{"formula": "hexagonal Pb3S2Te", "sg": "P63mc, No. 186", "xc": "SevenNet-0 (machine-learned potential)", "remark": "doubtful: the cell is unstable against strain in DFT", "elastic stiffness constant C44 [GPa]": 5.70, "Poisson's ratio from the Hill-averaged bulk and shear moduli": 0.459}
{"formula": "hexagonal Fe6In2SnSb", "sg": "P-6m2, No. 187", "xc": "SevenNet-0 (machine-learned potential)", "elastic stiffness constant C44 [GPa]": 26.91, "Poisson's ratio from the Hill-averaged bulk and shear moduli": 0.383, "polycrystalline P-wave velocity [km/s]": 4.099, "polycrystalline transverse sound velocity [km/s]": 1.788, "θD^el [K]": 234.9}
{"formula": "tetragonal CdGeAs2", "sg": "P-4m2, No. 115", "xc": "PET-OMat-S (machine-learned potential)", "elastic stiffness constant C44 [GPa]": 32.36, "Poisson's ratio from the Hill-averaged bulk and shear moduli": 0.319, "polycrystalline P-wave velocity [km/s]": 3.834, "polycrystalline transverse sound velocity [km/s]": 1.978, "θD^el [K]": 220.8, "observed": "CdGeAs2 (I-42d): Poisson's ratio 0.315, longitudinal speed of sound 3.78 km/s, Debye temperature 253 K (single crystal)"}
{"formula": "trigonal TaMoN2", "sg": "P-3m1, No. 164", "xc": "MACE-MPA-0 (machine-learned potential)", "elastic stiffness constant C44 [GPa]": 154.6, "Poisson's ratio from the Hill-averaged bulk and shear moduli": 0.305, "polycrystalline P-wave velocity [km/s]": 7.172, "polycrystalline transverse sound velocity [km/s]": 3.801, "θD^el [K]": 577.5}
{"formula": "tetragonal Hf4WN4", "sg": "I4/m, No. 87", "xc": "MACE-MPA-0 (machine-learned potential)", "elastic stiffness constant C44 [GPa]": 99.20, "Poisson's ratio from the Hill-averaged bulk and shear moduli": 0.307, "polycrystalline P-wave velocity [km/s]": 5.257, "polycrystalline transverse sound velocity [km/s]": 2.775, "θD^el [K]": 398.6}
{"formula": "V7Ag", "sg": "I4/mmm", "xc": "MACE-MPA-0 (machine-learned potential)", "elastic stiffness constant C44 [GPa]": 39.23, "Poisson's ratio from the Hill-averaged bulk and shear moduli": 0.367, "polycrystalline P-wave velocity [km/s]": 5.339, "polycrystalline transverse sound velocity [km/s]": 2.447, "θD^el [K]": 341.2}
{"formula": "AlB2N2As", "sg": "P3m1", "xc": "PET-MAD-S 1.6 (machine-learned potential)", "elastic stiffness constant C44 [GPa]": 122.0, "Poisson's ratio from the Hill-averaged bulk and shear moduli": 0.259, "estimated Vickers hardness (empirical correlation) [GPa]": 16.10, "polycrystalline P-wave velocity [km/s]": 8.820, "polycrystalline transverse sound velocity [km/s]": 5.029, "θD^el [K]": 773.7}
{"formula": "tetragonal Cd5SeTe4", "sg": "I-4, No. 82", "xc": "MACE-MPA-0 (machine-learned potential)", "elastic stiffness constant C44 [GPa]": 18.69, "Poisson's ratio from the Hill-averaged bulk and shear moduli": 0.338, "polycrystalline P-wave velocity [km/s]": 3.070, "polycrystalline transverse sound velocity [km/s]": 1.519, "θD^el [K]": 154.7}
{"formula": "rhombohedral PtCo2CuAl4", "sg": "R-3m, No. 166", "xc": "PET-OMat-S (machine-learned potential)", "elastic stiffness constant C44 [GPa]": 47.54, "Poisson's ratio from the Hill-averaged bulk and shear moduli": 0.335, "polycrystalline P-wave velocity [km/s]": 5.449, "polycrystalline transverse sound velocity [km/s]": 2.712, "θD^el [K]": 387.4}
{"formula": "ScTe4", "sg": "P4/mcc", "xc": "DFT (PBEsol)", "elastic stiffness constant C44 [GPa]": 11.81, "Poisson's ratio from the Hill-averaged bulk and shear moduli": 0.226, "polycrystalline P-wave velocity [km/s]": 3.060, "polycrystalline transverse sound velocity [km/s]": 1.821, "θD^el [K]": 193.2}
{"formula": "rhombohedral Ge5Si8C", "sg": "R3m, No. 160", "xc": "SevenNet-0 (machine-learned potential)", "elastic stiffness constant C44 [GPa]": 36.03, "Poisson's ratio from the Hill-averaged bulk and shear moduli": 0.310, "estimated Vickers hardness (empirical correlation) [GPa]": 4.987, "polycrystalline P-wave velocity [km/s]": 5.803, "polycrystalline transverse sound velocity [km/s]": 3.044, "θD^el [K]": 373.7}
{"formula": "Ru7PtNi2", "sg": "P3m1", "xc": "PET-OMat-S (machine-learned potential)", "elastic stiffness constant C44 [GPa]": 99.14, "Poisson's ratio from the Hill-averaged bulk and shear moduli": 0.298, "polycrystalline P-wave velocity [km/s]": 5.846, "polycrystalline transverse sound velocity [km/s]": 3.136, "θD^el [K]": 438.1}
{"formula": "trigonal Ga4TeSe2S", "sg": "P3m1, No. 156", "xc": "SevenNet-l3i5+D3(BJ) (machine-learned potential)", "elastic stiffness constant C44 [GPa]": 5.34, "Poisson's ratio from the Hill-averaged bulk and shear moduli": 0.331}
{"formula": "rhombohedral Ta3Ru3Ga2", "sg": "R3m, No. 160", "xc": "PET-MAD-S 1.6 (machine-learned potential)", "elastic stiffness constant C44 [GPa]": 69.31, "Poisson's ratio from the Hill-averaged bulk and shear moduli": 0.347, "polycrystalline P-wave velocity [km/s]": 4.740, "polycrystalline transverse sound velocity [km/s]": 2.295, "θD^el [K]": 308.2}
{"formula": "rhombohedral RuGaF6", "sg": "R-3, No. 148", "xc": "DFT (PBEsol)", "elastic stiffness constant C44 [GPa]": 61.39, "largest single-site spin moment (m_max) [μ_B]": 0.690, "Poisson's ratio from the Hill-averaged bulk and shear moduli": 0.174, "polycrystalline P-wave velocity [km/s]": 4.295, "polycrystalline transverse sound velocity [km/s]": 2.697, "θD^el [K]": 386.4}
{"formula": "tetragonal Fe7Pd", "sg": "I4/mmm, No. 139", "xc": "DFT (PBEsol)", "elastic stiffness constant C44 [GPa]": 113.0, "Poisson's ratio from the Hill-averaged bulk and shear moduli": 0.302, "polycrystalline P-wave velocity [km/s]": 5.684, "polycrystalline transverse sound velocity [km/s]": 3.028, "θD^el [K]": 443.2}
{"formula": "tetragonal FeIn3", "sg": "P42/mnm, No. 136", "case": "on the lattice of RuIn3", "xc": "SevenNet-0 (machine-learned potential)", "elastic stiffness constant C44 [GPa]": 12.74, "Poisson's ratio from the Hill-averaged bulk and shear moduli": 0.371, "polycrystalline P-wave velocity [km/s]": 2.392, "polycrystalline transverse sound velocity [km/s]": 1.083, "θD^el [K]": 127.4}
{"formula": "rhombohedral Sc2BiSbO6", "sg": "R3, No. 146", "xc": "SevenNet-0 (machine-learned potential)", "elastic stiffness constant C44 [GPa]": 24.93, "Poisson's ratio from the Hill-averaged bulk and shear moduli": 0.227, "polycrystalline P-wave velocity [km/s]": 4.011, "polycrystalline transverse sound velocity [km/s]": 2.383, "θD^el [K]": 320.7}
{"formula": "hexagonal HfZr5O6", "sg": "P-62m, No. 189", "xc": "SevenNet-0 (machine-learned potential)", "elastic stiffness constant C44 [GPa]": 87.88, "Poisson's ratio from the Hill-averaged bulk and shear moduli": 0.361, "polycrystalline P-wave velocity [km/s]": 5.886, "polycrystalline transverse sound velocity [km/s]": 2.747, "θD^el [K]": 394.8}
{"formula": "tetragonal CoNi2Ge", "sg": "P4/mmm, No. 123", "xc": "PET-OMat-S (machine-learned potential)", "elastic stiffness constant C44 [GPa]": 112.8, "Poisson's ratio from the Hill-averaged bulk and shear moduli": 0.299, "polycrystalline P-wave velocity [km/s]": 5.876, "polycrystalline transverse sound velocity [km/s]": 3.144, "θD^el [K]": 465.8}
{"formula": "tetragonal NiAg8", "sg": "I4/mmm, No. 139", "xc": "PET-OMat-S (machine-learned potential)", "elastic stiffness constant C44 [GPa]": 38.91, "Poisson's ratio from the Hill-averaged bulk and shear moduli": 0.383, "polycrystalline P-wave velocity [km/s]": 3.587, "polycrystalline transverse sound velocity [km/s]": 1.560, "θD^el [K]": 204.1}
{"formula": "hexagonal AuCu2Sn3", "sg": "P63/mmc, No. 194", "xc": "SevenNet-0 (machine-learned potential)", "elastic stiffness constant C44 [GPa]": 22.55, "Poisson's ratio from the Hill-averaged bulk and shear moduli": 0.402, "polycrystalline P-wave velocity [km/s]": 3.278, "polycrystalline transverse sound velocity [km/s]": 1.325, "θD^el [K]": 162.8}
{"formula": "tetragonal ScBi2O4Cl", "sg": "P4/mmm, No. 123", "xc": "SevenNet-l3i5 (machine-learned potential)", "elastic stiffness constant C44 [GPa]": 16.73, "Poisson's ratio from the Hill-averaged bulk and shear moduli": 0.302, "polycrystalline P-wave velocity [km/s]": 4.111, "polycrystalline transverse sound velocity [km/s]": 2.189, "θD^el [K]": 286.9}
{"formula": "tetragonal IrPd3Ge2Si2", "sg": "P4mm, No. 99", "xc": "PET-OMat-S (machine-learned potential)", "elastic stiffness constant C44 [GPa]": 71.53, "Poisson's ratio from the Hill-averaged bulk and shear moduli": 0.380}
{"formula": "MgNi2TaO6", "sg": "R3", "xc": "CHGNet 0.3.0 (machine-learned potential)", "elastic stiffness constant C44 [GPa]": 35.44, "Poisson's ratio from the Hill-averaged bulk and shear moduli": 0.331, "polycrystalline P-wave velocity [km/s]": 4.838, "polycrystalline transverse sound velocity [km/s]": 2.433, "θD^el [K]": 368.6}
{"formula": "tetragonal MgTaCoAu", "sg": "P4mm, No. 99", "xc": "PET-OMat-S (machine-learned potential)", "elastic stiffness constant C44 [GPa]": 54.07, "Poisson's ratio from the Hill-averaged bulk and shear moduli": 0.323, "polycrystalline P-wave velocity [km/s]": 3.337, "polycrystalline transverse sound velocity [km/s]": 1.706, "θD^el [K]": 223.9}
{"formula": "tetragonal La3Au2", "sg": "I4/mmm, No. 139", "xc": "SevenNet-l3i5 (machine-learned potential)", "remark": "doubtful: it relaxed to a cell whose proportions differ from the given one's by over 8%", "elastic stiffness constant C44 [GPa]": 12.36, "Poisson's ratio from the Hill-averaged bulk and shear moduli": 0.369, "polycrystalline P-wave velocity [km/s]": 2.646, "polycrystalline transverse sound velocity [km/s]": 1.205, "θD^el [K]": 129.8}
{"formula": "tetragonal ZrPt2Cu", "sg": "I4/mmm, No. 139", "xc": "SevenNet-0 (machine-learned potential)", "elastic stiffness constant C44 [GPa]": 47.89, "Poisson's ratio from the Hill-averaged bulk and shear moduli": 0.413}
{"formula": "tetragonal AgLiIn2Te4", "sg": "I-4, No. 82", "xc": "PET-OMat-S+D3(BJ) (machine-learned potential)", "elastic stiffness constant C44 [GPa]": 15.09, "Poisson's ratio from the Hill-averaged bulk and shear moduli": 0.357, "polycrystalline P-wave velocity [km/s]": 2.927, "polycrystalline transverse sound velocity [km/s]": 1.379, "θD^el [K]": 144.6}
{"formula": "Ca4NiSe5", "sg": "R-3m", "xc": "MACE-MPA-0 (machine-learned potential)", "elastic stiffness constant C44 [GPa]": 31.63, "Poisson's ratio from the Hill-averaged bulk and shear moduli": 0.314, "polycrystalline P-wave velocity [km/s]": 4.332, "polycrystalline transverse sound velocity [km/s]": 2.255, "θD^el [K]": 259.8}
{"formula": "trigonal Na3CrF6", "sg": "P-31c, No. 163", "xc": "DFT (PBEsol)", "elastic stiffness constant C44 [GPa]": 17.53, "largest single-site spin moment (m_max) [μ_B]": 2.342, "Poisson's ratio from the Hill-averaged bulk and shear moduli": 0.303, "polycrystalline P-wave velocity [km/s]": 4.695, "polycrystalline transverse sound velocity [km/s]": 2.497, "θD^el [K]": 347.9}
{"formula": "FrKNaSb", "sg": "P-3m1", "xc": "PET-MAD-S 1.6+D3(BJ) (machine-learned potential)", "elastic stiffness constant C44 [GPa]": 8.47, "Poisson's ratio from the Hill-averaged bulk and shear moduli": 0.165, "polycrystalline P-wave velocity [km/s]": 2.470, "polycrystalline transverse sound velocity [km/s]": 1.564, "θD^el [K]": 147.0}